Simulation summary

r2SCAN meta-GGA predicts that Ti4Mo4C3N in I4mm has a calculated density of 7.039 g cm⁻³, a mean nearest-neighbor separation of 2.050 angstrom, a cell parameter a of 4.428 angstrom, a c-axis length of 15.04 angstrom and an average distance from the Mo site to its first coordination shell of 2.054 angstrom.
r2SCAN meta-GGA gives NaMoCl6 in R-3 a mean density of states in a window of roughly ±0.2 eV centred on E_F of 0.597 states/eV per atom, an electron spin polarization in an energy window around E_F of 100 % and a maximum site-projected spin moment of 0.839 Bohr magnetons.
DFT (PBEsol) predicts that MoNi3 in Pmmm has an enthalpy of formation of -0.03 eV per atom.
r2SCAN meta-GGA gives Te in P3121 (at 0.5 GPa) (remark: without LO-TO splitting) a highest phonon wavenumber at q = 0 (without LO–TO splitting) of 140 cm^-1. In the lab, Te (hexagonal (trigonal) tellurium, P3121) at ambient pressure shows a highest zone-centre phonon of 141.1 cm⁻¹ (Raman).